Computed values

Compound & Space group & measured & Method & Volume per atom [Å³ per atom] \\
\hline
YIn₂Ga₉N₁₂ & #1 & - & GFN1-xTB (tight binding) & 13.4 \\
Al & - & volume = 16.60 Å³/atom (diffraction) & DFT-LDA & 15.6 \\